## BiHfSbO6 (space group P312, No. 149)
DFT-r2SCAN results
formation energy: -2.20 eV atom⁻¹

## ordered CsBr1.5Cl1.5 (space group Pmc21, No. 26)
r2SCAN+rVV10 results
formation energy: -1.28 eV atom⁻¹

## Cd3Si8C8 (space group P3m1)
DFT-PBEsol results
formation energy: -0.19 eV atom⁻¹

## L-SbOF (space group Pnma)
r2SCAN+D4 results
formation energy: -1.90 eV atom⁻¹

## CsBO2 (space group Cmc21, No. 36)
DFT-r2SCAN results
formation energy: -2.37 eV atom⁻¹
experimental value: CsBO2 (cubic): formation enthalpy -976.8 kJ/mol (298 K)

## Rb2Zn3GaP4 (space group C222)
DFT-r2SCAN results
formation energy: -0.45 eV atom⁻¹

## BaSrLaGaO5 (space group Ima2, No. 46), NM calculation
DFT-r2SCAN results
formation energy: -2.93 eV atom⁻¹

## LuThNH3 (space group P3m1, No. 156)
DFT-r2SCAN results
formation energy: -0.97 eV atom⁻¹

## TlPb2Te2Br (space group I4/mmm, No. 139)
r2SCAN+rVV10 results
formation energy: -0.61 eV atom⁻¹

## Cs2AgYCl6 (cesium silver yttrium chloride) (space group Fm-3m, No. 225)
DFT-PBEsol results
formation energy: -1.92 eV atom⁻¹

## CaAu3P2 (space group P63/mmc)
DFT-PBEsol results
formation energy: -0.45 eV atom⁻¹

## ScAlBr6 (scandium aluminum bromide) (space group C2, No. 5)
DFT-r2SCAN results
formation energy: -1.60 eV atom⁻¹

## Rb3AuSn4 (space group Pmmn)
DFT-r2SCAN results
formation energy: -0.39 eV atom⁻¹

## Be2AlTe2Cl3 (space group C2)
r2SCAN+rVV10 results
formation energy: -1.09 eV atom⁻¹

## Al2HfO5 (aluminum hafnium oxide) (space group P2/m, No. 10)
DFT-r2SCAN results
formation energy: -3.37 eV atom⁻¹

## ScAl2N3 (space group Cmc21)
DFT-r2SCAN results
formation energy: -1.70 eV atom⁻¹

## Hg2Ti2O(PO4)2 (space group I4/m, No. 87)
r2SCAN+rVV10 results
formation energy: -2.42 eV atom⁻¹

## Ba-In-Al compound BaInAl3 (space group I4mm, No. 107)
DFT-r2SCAN results
formation energy: -0.32 eV atom⁻¹

## LiLa2Sn4 (space group Amm2)
DFT-r2SCAN results
formation energy: -0.73 eV atom⁻¹

## K2PtCl4 (potassium platinum chloride) (space group P4/mmm, No. 123)
DFT-r2SCAN results
formation energy: -1.58 eV atom⁻¹
experimental value: formation enthalpy -1054.4 kJ/mol, or -1.5612 eV/atom (298 K)

## ThCoP (space group I41md)
DFT-r2SCAN results
formation energy: -1.11 eV atom⁻¹

## δ-Y2S3 (space group P21/m)
DFT-r2SCAN results
formation energy: -2.40 eV atom⁻¹
experimental value: formation enthalpy -1180 kJ/mol (298 K)

## Na3TlF6 (sodium thallium fluoride) (space group P-31c, No. 163)
DFT-r2SCAN results
formation energy: -2.58 eV atom⁻¹

## CuAu I
DFT-PBEsol results
formation energy: -0.06 eV atom⁻¹
experimental value: formation enthalpy -0.0932 eV per atom (at 320 K, by liquid tin solution calorimetry)